First-principles data

Crystal & Symmetry & System & Method & Remark & Result & observed \\
\hline
Rh$_{7}$Ga & Fm$\bar{3}$m & ε = +2.4% along [001], all other strain components zero & r²SCAN & - & mean nearest-neighbour distance 2.686 angstrom; shortest center-to-vertex distance in the Rh coordination polyhedron 2.686 angstrom; longest Rh bond length in the first coordination shell 2.719 angstrom & - \\
Sc$_{2}$ZnAl$_{3}$ & Pmm2 & - & r²SCAN & - & V/N 17.9 Å^3/atom & - \\
In$_{2}$AlAs$_{2}$Bi & Imm2 & - & PET-OMat-S (machine-learned potential) & without LO-TO splitting & highest optical phonon frequency at Γ 299 cm-1 & - \\
ordered Sc$_{0.5}$In$_{0.25}$Al$_{0.25}$N & C2/m & - & r²SCAN & - & directionally averaged hole effective mass (harmonic mean) 0.656 m_e & - \\
ordered Hf$_{0.75}$Zr$_{0.25}$N & P4/mmm & - & MACE-MPA-0 (machine-learned potential) & - & c$_{44}$ 103.5 GPa; ν (Hill average) 0.299; longitudinal wave speed c$_{L}$ in a polycrystal 6.070 km/s; speed of sound (shear waves, polycrystal) 3.248 km/s; θ$_{D}$ from elastic constants 474.4 K & - \\
HfAu$_{6}$Ga & P4/mmm & - & PET-OMat-S (machine-learned potential) & doubtful: it relaxed to a cell whose proportions differ from the given one's by over 8% & bulk elastic modulus 112 GPa & - \\
MgPb3SnTe5 & R3m & - & GGA-PBEsol & - & directionally averaged hole effective mass (harmonic mean) 0.109 m_e & - \\
Ag$_{2}$WS$_{4}$ & I$\bar{4}$2m & - & LDA & - & enthalpy of formation -0.37 eV/atom & - \\
ScPtNiSn & F$\bar{4}$3m & - & GGA-PBEsol & - & lowest optical-branch frequency at the BZ center (negative for an imaginary mode) 53.80 cm-1 & - \\
MgAl2O4 & Cmcm & - & HSE & - & calculated E$_{g}$^dir 7.176 eV & - \\
LaPdGa$_{2}$Si & I4mm & - & r²SCAN & - & DOS near E$_{F}$ (about ±0.2 eV) 0.309 states/eV per atom; Drude ħω_p (rms average over x, y and z) 4.158 eV; intraband plasma energy for polarisation parallel to the basal plane 4.196 eV; Drude ħω_p (c-axis component) 4.079 eV; direction-averaged ρλ 19.89 10⁻¹⁶ Ω m²; in-plane ρ$_{0}$ × λ (⊥ c) 19.70 10⁻¹⁶ Ω m² & - \\
K$_{2}$O & P4$_{2}$/mnm & - & PBEsol+D3(BJ) & - & V/N 23.9 Å^3/atom & K2O (Fm-3m): volume = 22.22 Å³/atom (diffraction) \\
SrZrO$_{2}$Se & P4mm & - & GGA-PBEsol & - & directionally averaged hole effective mass (harmonic mean) 0.928 m_e; G$_{Hill}$ 37.28 GPa; E$_{Hill}$ 98.60 GPa; c$_{11}$ 189.0 GPa; c$_{12}$ 61.93 GPa & - \\
BeZnTe$_{2}$ & Pmn2$_{1}$ & - & HSE & - & calculated E$_{g}$^dir 2.671 eV & - \\
ordered Hf$_{0.5}$Zr$_{0.5}$Au$_{2}$CuZn$_{2}$ & C2/m & - & SevenNet-l3i5 (machine-learned potential) & doubtful: it relaxed to a cell whose proportions differ from the given one's by over 8% & bulk elastic modulus 109 GPa & - \\
Tl2PdClBr3 & Amm2 & - & GGA-PBEsol & - & directionally averaged hole effective mass (harmonic mean) 0.458 m_e; G$_{Hill}$ 8.11 GPa; E$_{Hill}$ 20.89 GPa; ν (Hill average) 0.288; longitudinal wave speed c$_{L}$ in a polycrystal 2.157 km/s; speed of sound (shear waves, polycrystal) 1.177 km/s & - \\
NH$_{4}$At & Imm2 & (001)-plane biaxial strain: -2% & r²SCAN & - & strain perpendicular to the (001) plane 1.910 % & - \\
Cs$_{2}$PdS$_{2}$ & Immm & - & r²SCAN & - & lowest optical-branch frequency at the BZ center (negative for an imaginary mode) 44.65 cm-1; direction-averaged optical dielectric constant 5.383; zero-frequency electronic refractive index (directional average) 2.320 & - \\
CdB2PbO6 & R-3 & - & evGW0@r2SCAN & - & calculated E$_{g}$^dir 3.629 eV & - \\
K$_{2}$SeCl$_{4}$ & I4/mmm & using the K$_{2}$TeCl$_{4}$ cell parameters & PBE0 & - & calculated band-gap energy 4.22 eV & - \\
Li$_{2}$CdSnSeSTe$_{2}$ & Cm & - & r2SCAN-L & doubtful & electron band mass 0.30 m_e & - \\
YCuPb$_{5}$ & P4/mmm & - & r²SCAN & - & calculated density 10.27 g cm⁻³; mean nearest-neighbour distance 3.042 angstrom; unit-cell edge length a 4.761 angstrom; unit cell dimension c 8.480 angstrom; average first-shell bond length around the Pb site 3.357 angstrom & - \\
ordered Ga$_{0.4}$Al$_{0.6}$P$_{0.8}$As$_{0.2}$ & Imm2 & (010)-plane biaxial strain: -2.4% & r²SCAN & - & V/N 20.2 Å^3/atom & - \\
YPd$_{6}$Al & P4/mmm & - & AM05 & - & V/N 15.4 Å^3/atom & - \\